{"formula": "rhombohedral ordered GaP0.2As0.6Sb0.2(11-20) surface", "sg": "R3m", "case": "6.1 Å film", "xc": "GAM", "electron affinity [eV]": 4.5}
{"formula": "trigonal PtNi3Al6", "sg": "P3m1", "xc": "PBEsol", "average volume per atom [Å³/atom]": 14}
{"formula": "orthorhombic Ca2Pd5PtAl4", "sg": "Cmmm", "xc": "TPSS", "remark": "doubtful: it includes the strain energy of another functional's geometry", "energy of mixing ΔE_mix (reference states: CaPt3Al2 and CaPd3Al2, both in space group P6/mmm) [meV per atom]": -4.692}
{"formula": "hexagonal Sr2Au3Al6", "sg": "P-62m", "xc": "r2SCAN+SOC", "density of states N(E) averaged over approximately EF ± 0.4 eV [states/eV per atom]": 0.399}
{"formula": "GdSI", "sg": "Pmmn", "case": "sheet, 2 layers", "xc": "rVV10", "electron affinity [eV]": 5.0}
{"formula": "monoclinic germanium(IV) oxide (GeO2)", "sg": "Cc", "xc": "PBEsol", "ΔHf [eV per atom]": -1.7, "observed": "GeO2 (phase not stated): formation enthalpy -131.7 kcal/mol (298 K)"}
{"formula": "monoclinic La2Ni2O5", "sg": "C2/c", "case": "chlorine atom occupying an oxygen lattice site (4-fold site), 1 in 20", "xc": "r²SCAN", "total spin moment per cell [μB]": 7, "largest local spin magnetic moment μ_spin [μB]": 1.545}
{"formula": "antifluorite rubidium(I) oxide(110) surface", "sg": "Fm-3m", "case": "19.0 Å film", "xc": "r2SCAN+SOC", "electron affinity [eV]": 1.0}
{"formula": "Fe2CoNi2", "sg": "R-3m", "case": "(10-11) surface, 8.6 Å film", "xc": "r²SCAN", "work function Φ [eV]": 4.6}
{"formula": "tetragonal In3Te(110) surface", "sg": "P4/mmm", "case": "5.6 Å film", "xc": "PBEsol", "E_surf [J m-2]": 0.3}
{"formula": "monoclinic Ta2NbIn2S6", "sg": "C2", "case": "neutral sulfur interstitial, 33-atom cell", "xc": "PBEsol", "density of states N(E) averaged over approximately EF ± 0.4 eV [states/eV per atom]": 0.279}
{"formula": "monoclinic Cs2PbSbH(010) surface", "sg": "P21/m", "case": "13.9 Å film", "xc": "rMS-RPBEl", "electron affinity [eV]": 2.4}
{"formula": "monoclinic Sc6SnSe5", "sg": "C2/m", "case": "aluminum atom occupying a scandium lattice site (site 1 of 2), 1 in 24", "xc": "PBEsol", "energy of substitution [eV]": 2.4}
{"formula": "tetragonal Ca2RuNiGe2", "sg": "P-4m2", "case": "iridium atom occupying a ruthenium lattice site, 1 in 4", "xc": "PBEsol", "density of states N(E) averaged over approximately EF ± 0.4 eV [states/eV per atom]": 0.618}
{"formula": "orthorhombic TaPd3", "sg": "Pmmn", "xc": "PBEsol+DMFT", "largest persistent d-electron local moment in the paramagnet [μB]": 0.022, "max. d-shell μ_inst [μB]": 0.774, "quasiparticle mass enhancement": 1.017}
{"formula": "Sc4Zr", "sg": "C2/m", "case": "Ti substituting for Sc, 1 in 24", "xc": "HSE06", "remark": "doubtful: it includes the strain energy of another functional's geometry", "energy of substitution [eV]": 0.3}
{"formula": "cubic barium zirconium oxide", "case": "sodium atom occupying a zirconium lattice site, 1 in 8", "xc": "r2SCAN+rVV10", "remark": "doubtful: the moment doesn't fit the electron count, so bands are partly filled on this k-mesh", "calculated maximum bandgap in the neighbourhood of the Fermi energy [eV]": 3.566, "calculated gap between the highest occupied and lowest unoccupied levels [eV]": 0.000, "observed": "undoped BaZrO3 (Pm-3m): band gap 4.93 eV (powder, diffuse reflectance)"}
{"formula": "orthorhombic ordered Si0.5Ge0.25Sn0.25(100) surface", "sg": "Ama2", "case": "6.0 Å film, hydrogen-capped", "xc": "HSE06", "calculated minimum direct band gap [eV]": 1.942}
{"formula": "Cs5F4Cl", "sg": "C2/m", "case": "neutral H interstitial, 30-atom cell", "xc": "PBEsol", "remark": "doubtful: the moment doesn't fit the electron count, so bands are partly filled on this k-mesh", "total spin moment per cell [μB]": 0.750, "largest local spin magnetic moment μ_spin [μB]": 0.028}
{"formula": "cubic CoFe", "sg": "Pm-3m", "xc": "LDA (VWN)", "density of states N(E) averaged over approximately EF ± 0.2 eV [states/eV per atom]": 0.887, "average vF [10⁵ m/s]": 3.030, "spin polarization near the Fermi level [%]": -69.71, "largest local spin magnetic moment μ_spin [μB]": 2.635, "observed": "ordered moment 3.05 μB (ordered CsCl type, for Fe, approximate)"}
{"formula": "tetragonal FeAlGe", "sg": "I4mm", "case": "antimony atom occupying a germanium lattice site, 1 in 9", "xc": "r²SCAN", "energy of substitution [eV]": 1.2}
{"formula": "SrMgGa4", "sg": "P-6m2", "xc": "PET-OMat-S (machine-learned potential)", "remark": "without LO-TO splitting", "highest optical phonon frequency at Γ [cm-1]": 190}
{"formula": "monoclinic ZrSn3Se8", "sg": "P2/m", "xc": "HSE03", "calculated band gap [eV]": 0.6}
{"formula": "orthorhombic Pb4F7I", "sg": "Cmcm", "case": "neutral fluorine vacancy (11-fold site), 24-atom cell", "xc": "optB88-vdW", "total spin moment per cell [μB]": 0.988, "largest local spin magnetic moment μ_spin [μB]": 0.190}